DFT results

[GW (G0W0 from HSE06)] ordered CdTe₀.₂S₀.₈ (I-4, no. 82): calculated band gap = 2.34 eV [lab value: CdTe0.2S0.8 (alloy, wurtzite, P63mc): optical gap = 2.0 eV (film, direct allowed transition, optical transmission)]
[a Pourbaix diagram (r2SCAN, with tabulated energies of ions and oxides)] HfGeO4 (I41/a), pH: 7: aqueous decomposition free energy ΔG_pbx at 1.23 V and pH 7 = 0.00 eV atom⁻¹, fraction of non-O, non-H atoms dissolved or released as gas at pH 7 and 1.23 V = 0.00 %, volume of O-bearing solid corrosion products normalized to the volume of material consumed (pH 7, 1.23 V) = 0.0